First-principles data

According to r²SCAN+D3(BJ)-ATM, V2Al in Cmcm (+2% biaxial strain in the (010) plane) has a density of states within about 0.2 eV of the Fermi energy of 0.886 states/eV per atom, an E_strained − E_unstrained of 6.375 meV atom⁻¹ and a mean biaxial stress (tension positive) of 3.596 GPa.

At the DD-r²SCANH level, CsRbSn2O3 in R-3m (at 3 GPa) shows a calculated minimum vertical band gap of 2.112 eV.

At the HSE06 hybrid DFT level, TiW₂Ir in P4₂/mmc, No. 131 (cell parameters taken from TiV₂Ir) shows a density of states within about 0.2 eV of the Fermi energy of 0.606 states/eV per atom.

According to HSE06+BSE, K₂ZnGeO₄ in I-4, No. 82 has a refractive index at λ = 589 nm from the Bethe–Salpeter equation of 1.833.

According to GFN1-xTB (tight binding), Ir in I4/mmm, No. 139 has a volume per atom of 15.5 Å³/atom. When Ir (Fm-3m) is measured, the volume is 14.15 Å³/atom (diffraction).

At the r2SCAN meta-GGA level, GaBP₂ in P3m1, No. 156 (+0.8% biaxial strain parallel to (10-10)) shows a calculated electronic band gap of 0.49 eV.

At the HSE06 hybrid DFT level, Ti2AlN in P63/mmc (+1% uniaxial strain along [1-100]) shows a density of states within about 0.2 eV of the Fermi energy of 0.355 states/eV per atom, an E_strained − E_unstrained of 1.253 meV atom⁻¹ and an applied uniaxial stress (σ > 0 for tension) of 3.155 GPa.

At the DFT (PBEsol) level, ZrNb₂Si₆ in C222, No. 21 shows a θ_D from elastic constants of 659.9 K.

According to HSE06+D3, SeAs₂O₆F₂ in P-3, No. 147 has a density of 3.791 g/cm3, an average distance from each atom to its closest neighbor of 1.711 Å, a lattice parameter a of 5.117 Å, a lattice parameter c of 7.009 Å and an average bond length from As to its 4 closest atoms of 1.683 Å.

According to r2SCAN meta-GGA, Mo₃IrAgAl₃ in P3m1, No. 156 has a density of 8.458 g/cm3, an average distance from each atom to its closest neighbor of 2.601 Å, a lattice parameter a of 4.316 Å, a lattice parameter c of 8.139 Å and a mean Ag-site bond distance (CN = 8) of 2.708 Å.

At the optB88-vdW level, HgZn₂S₃ in P6₃mc, No. 186 shows a hole conductivity effective mass (directional harmonic mean) of 0.315 m0.

At the AM05 level, Li₂O in Pnma, No. 62 (+2.4% biaxial (001) strain at constant perpendicular cell length) shows a calculated minimum vertical band gap of 5.413 eV.

According to r2SCAN meta-GGA, In3P2As in C222 has a hole conductivity effective mass (directional harmonic mean) of 0.121 m0.

At the GLLB-SC level, Ba2AsI in R-3m (remark: doubtful) shows a hole conductivity effective mass (directional harmonic mean) of 1.575 m0.

According to GAM, InGa₃PSb₃ in P3m1, No. 156 (-1% [0001] uniaxial strain) has a volume per atom of 30.2 Å³/atom.

At the optB86b-vdW level, Nb₈Tl in Fmmm, No. 69 shows a density of states within about 0.2 eV of the Fermi energy of 0.977 states/eV per atom.

At the r2SCAN meta-GGA level, ordered ScSe₀.₅S₀.₅ in R-3m, No. 166 shows a basal-plane resistivity due to electron-phonon scattering at 300 K of 38.10 μΩ cm, a c-axis ρ_e-ph at 300 K of 99.56 μΩ cm, an e-ph coupling constant of 0.510 and an electron MFP at 300 K of 3.804 nm.

At the HSE06 hybrid DFT level, VPd in Pmma, No. 51 (+1.5% strain along [100], no Poisson relaxation) (remark: without LO-TO splitting) shows a highest-frequency Γ mode without LO–TO splitting of 223 cm^-1.

At the PET-OMat-S (machine-learned potential) level, SrPt₂B₂C in I4/mmm, No. 139 (remark: without LO-TO splitting) shows a highest-frequency Γ mode without LO–TO splitting of 1286 cm^-1.

According to r²SCAN+D3(BJ), SrHfAs₂O₈ in P-3m1, No. 164 has a ΔE_f of -2.38 eV atom⁻¹.

At the r2SCAN meta-GGA level, MgSc₄Zr in P4/mmm, No. 123 shows a (ρλ)_c of 26.30 10⁻¹⁶ Ω m².

According to MACE-MPA-0 (machine-learned potential), TaNiGa in I4mm, No. 107 has a lowest optical phonon frequency at Γ (imaginary shown as negative) of 123.1 cm^-1.

At the MS-B86bl level, CuInTe2 in Pmn21 (remark: doubtful: it includes the strain energy of another functional's geometry) shows a ΔE relative to I-42d of 46.55 meV atom⁻¹.

At the MACE-MPA-0 (machine-learned potential) level, BaSr₂CaPd in P4/mmm, No. 123 shows a B_0 of 19 GPa.

At the PET-MAD-S 1.6 (machine-learned potential) level, ordered Mg₀.₂Hg₀.₈S in I-4m2, No. 119 shows a volume per atom of 25.4 Å³/atom.

At the HSE06+D3 level, HfZrS3Se in Pm (+1% uniaxial strain along [001]) shows a lattice parameter a of 6.100 Å, a cell length b of 3.664 Å, a lattice parameter c of 6.409 Å, a density of 5.157 g/cm3, an average distance from each atom to its closest neighbor of 2.559 Å and a minimum first-shell distance around S of 2.527 Å.

At the HSE06+D3(BJ) level, H₂GaCl₅ in P1, No. 1 shows a volume per atom of 23.5 Å³/atom.

At the TASK level, CsYTlInI₆ in R3, No. 146 shows a hole conductivity effective mass (directional harmonic mean) of 1.089 m0.

According to r2SCAN meta-GGA, Hf₃BN in R3m, No. 160 has a Drude ħω_p (rms average over x, y and z) of 3.428 eV, a free-carrier plasma energy in the ab plane of 3.498 eV, a Drude ħω_p (c-axis component) of 3.283 eV, a (ρλ)_avg over directions of 15.66 10⁻¹⁶ Ω m², a (ρλ)_ab of 15.11 10⁻¹⁶ Ω m² and a (ρλ)_c of 16.89 10⁻¹⁶ Ω m².

At the PET-OMat-S (machine-learned potential) level, Co₂GeS₄ in I-42m, No. 121 (remark: doubtful: it relaxed to a cell whose proportions differ from the given one's by over 8%) shows a lowest optical phonon frequency at Γ (imaginary shown as negative) of 105.3 cm^-1.

At the HSE12s level, NiCN₂ in Cmcm, No. 63 shows a maximum atom-resolved spin moment of 1.659 μ_B.

According to HSE06 hybrid DFT, Ta2Mo in P4/mmm has a calculated electronic band gap of 0.00 eV.